[DFT (PBEsol)] monoclinic GeSi5 [P2/c], +2% equibiaxial strain in (001): volume = 21 Å³/atom
[DFT (r2SCAN)] MgZn3Hg2Te6 [C2]: volume = 32 Å³/atom
[DFT (PBEsol)] rhombohedral FeNiF6 [R-3]: volume = 12 Å³/atom
[PET-OMat-S+D3(BJ) (machine-learned potential)] hexagonal cuprous cyanide [P6mm], +2.4% equibiaxial strain in (11-20): volume = 15 Å³/atom
[hybrid DFT (HSE06)] tetragonal Li2CsICl2 [I-42m]: volume = 30 Å³/atom
[PET-MAD-S 1.6 (machine-learned potential)] orthorhombic PtAu3Cu2Al10 [Amm2]: volume = 15 Å³/atom
[DFT (r2SCAN)] tetragonal dizirconium silicide [I4/mmm]: volume = 19 Å³/atom; vs measured: Zr2Si (I4/mcm): volume = 19.39 Å³/atom (diffraction)
[AM05+U] tetragonal YFe2C2 [I4/mmm]: volume = 11 Å³/atom
[rev-vdW-DF2] rhombohedral Ga4BN4As [R3m], under an applied pressure of 2 GPa: volume = 12 Å³/atom
[SevenNet-0 (machine-learned potential)] monoclinic LiFeBr2I2 [C2]: volume = 37 Å³/atom
[DFT (r2SCAN)] tetragonal SrZn3Ga [I4mm], +1.5% equibiaxial strain in (110): volume = 20 Å³/atom
[MEAM (force field)] zinc blende aluminium nitride, under an applied pressure of 3 GPa: volume = 10 Å³/atom; vs measured: AlN (P63mc) at ambient pressure: volume = 10.43 Å³/atom (diffraction)
[GFN1-xTB (tight binding)] InAl3BP5 [R3m]: volume = 21 Å³/atom
[DFT (PBEsol)] tetragonal SrLaCu2Ge12 [I4/mmm]: volume = 20 Å³/atom
[r²SCAN+rVV10] tetragonal KNi2S2 [I4/mmm]: volume = 17 Å³/atom; vs measured: volume = 18.44 Å³/atom (diffraction)
[DFT (PBEsol)] tetragonal BaMg2Ag4 [I4/mmm]: volume = 22 Å³/atom
[optB88-vdW] anatase HfO2 [I41/amd]: volume = 14 Å³/atom; vs measured: HfO2 (P21/c): volume = 11.53 Å³/atom (diffraction)
[MACE-MPA-0 (machine-learned potential)] tetragonal ordered Ge0.5Si0.5O2 [P-42_1m]: volume = 9 Å³/atom
[HISS] tetragonal Fe3PdNi12 [P4/mmm] (remark: doubtful: the cell isn't fully relaxed): volume = 12 Å³/atom
[MACE-MPA-0 (machine-learned potential)] Sr3PbHf2O9 [P-3m1]: volume = 15 Å³/atom
[MACE-MPA-0 (machine-learned potential)] Co2B3 [P63/mmc] (remark: doubtful: it relaxed to a cell whose proportions differ from the given one's by over 8%): volume = 8 Å³/atom
[HSE06+D3] monoclinic C4H10Cl2N10Zn [C2/c]: volume = 11 Å³/atom; vs measured: volume = 11.06 Å³/atom (120 K, diffraction)
[PET-OMat-S (machine-learned potential)] tetragonal MoCo4Al5 [P4/mmm], -1.2% equibiaxial strain in (001): volume = 12 Å³/atom
[MACE-MPA-0 (machine-learned potential)] LiMgPdSn-type CrFeCoGe: volume = 12 Å³/atom
[MACE-MPA-0 (machine-learned potential)] tetragonal BaMg2LaFe [P4/mmm], -1% equibiaxial strain in (001): volume = 29 Å³/atom
[PET-OMat-S (machine-learned potential)] cubic Mg2Sc6O [Fm-3m]: volume = 21 Å³/atom
[PET-MAD-S 1.6 (machine-learned potential)] Pb7S5Se2 [C2/m], +1.5% biaxial strain in the (001) plane: volume = 28 Å³/atom
[r²SCAN+rVV10] cubic KSbN2 [Fd-3m]: volume = 21 Å³/atom
[DFT (r2SCAN)] tetragonal HfCuGeSi [P4/nmm]: volume = 16 Å³/atom
[HSE06+D3] hexagonal LuHI2 [P6_3/mmc], -0.8% uniaxial deformation along [11-20] (remark: doubtful: the cell may not be fully relaxed): volume = 26 Å³/atom
[r²SCAN+D3(BJ)] monoclinic C10H4Sb2S2 [P2_1/c]: volume = 14 Å³/atom
[DFT (PBEsol)] tetragonal LiCaBN2 [I-4m2]: volume = 16 Å³/atom